DFT results

formula  space group  case  functional  remark  computed band gap [eV]  measured
pilsenite (Bi4Te3)  -  -  optB88-vdW  -  0.0  -
GaP  -  -  PBE0  doubtful: the step to a band edge, which was taken from another method's bands, may not hold here  3.0  band gap 2.3 eV (zinc-blende, indirect)
trigonal ordered Hg0.25Cd0.75S0.5Se0.5  P3m1  -  HSE06@PBE  -  1.1  -
tetragonal NbAs2  I4/mmm  -  r2SCAN+rVV10  -  0.0  NbAs2 (C2/m): band gap 0 eV (a metal, no gap)
TaPb2CGe2  P3m1  -  SCAN  -  0.0  -
rhombohedral Si5C3Ge2  R3m  -  SCAN  -  0.0  -
cubic Cs2SiF6  Fm-3m  [111] axis strained uniaxially by +2%  r2SCAN+D3(BJ)  -  8.2  -
rhombohedral GaInO3  R-3  -  optB86b-vdW  -  1.8  GaInO3 (β-Ga2O3 type, C2/m): band gap 3.3 eV (approximate)
AlB3N4  C2/m  -  HSE06@PBE  -  4.2  -
MoTe4Br  -  2D form, uniaxial ΔL/L0 = +2% along the in-plane direction orthogonal to a shortest lattice vector  HSE06@PBE  -  1.5  -
Ge3Si  R3m  -  HSE06@PBE  -  0.8  -
orthorhombic GeSi2N4  Imma  -2.4% equibiaxial strain in (001), other strain components zero  GFN1-xTB (tight binding)  -  1.5  -
4H-SiC  P63mc  +1.5% biaxial strain in the (0001) plane  GW (G₀W₀@PBE)  -  3.0  unstrained SiC (4H, P63mc): band gap 3.2 eV (indirect)
trigonal Sb3Al3PAs5  P3m1  -  DFT-PBE  -  0.0  -
monoclinic Nb2W3  C2/m  -  PBE+SOC  -  0.0  -
NbWMo2Se8  P-6m2  -1.5% uniaxial strain along [1-100]  DFT (LDA)  -  0.0  -
orthorhombic Sr2RuO2S2  Imm2  -1% (001) biaxial strain  DFT-PBEsol  -  0.0  -
rhombohedral TiMo  R-3m  -  DFT-PBE  -  0.0  -
rhombohedral ordered GaTe0.5Se0.5  R3m  -  GW (G₀W₀@PBE)  -  0.8  GaTe0.5Se0.5 (alloy, monoclinic, C2/m): band gap 1.8 eV (nanostructure, photoluminescence)
GaAlN2  P3m1  +1% uniaxial strain along [0001]  HSE06@PBE  -  4.0  -
tetragonal RuRhAl2  P4/mmm  -  vdW-DF-cx  -  0.0  -
wurtzite GaSb  P63mc  +2.4% uniaxial strain along [11-20]  AM05  -  0.0  GaSb (P63mc): band gap 0.84 eV (nanostructure, monochromated valence EELS onset)
orthorhombic CdGeO2Cl2  Pmm2  -  DFT (LDA)  -  0.9  -
B1 SrSe  -  +1% (001) biaxial strain  GW (G₀W₀@PBE)  -  3.5  unstrained SrSe (NaCl type, Fm-3m): optical gap 3.73 eV (300 K, absorption edge)
tetragonal CaPbTi2O6  P4/mmm  -  GLLB-SC  -  3.8  -
BiSbTe2  P3m1  -  DFT (LDA)  doubtful: the gap is so narrow that the bands may be crossed or inverted  0.1  -
cubic BiF3  Fm-3m  -  mBJ  -  5.1  -
Mo  Im-3m  -  PW91+SOC  -  0.0  band gap 0 eV (a metal, no gap)
corundum-type In2O3  -  -0.8% (0001) biaxial strain  HSE06@PBE  -  2.7  unstrained In2O3 (corundum (α), R-3c): optical gap 3.7 eV
trigonal LaIn2N3  P-3m1  P3m1 ordering, 17% unlike pairs  r2SCAN+SOC  -  0.5  -
rhombohedral ordered PbS0.5Se0.5  R-3m  uniaxial ε_[0001] = +4.5%, ε⊥ = 0  AM05  -  0.4  unstrained PbS0.5Se0.5 (alloy, Fm-3m): band gap 0.33 eV (300 K)
hexagonal ordered CdSe0.5S0.5  P63mc  -  HSE06@PBE  -  1.6  -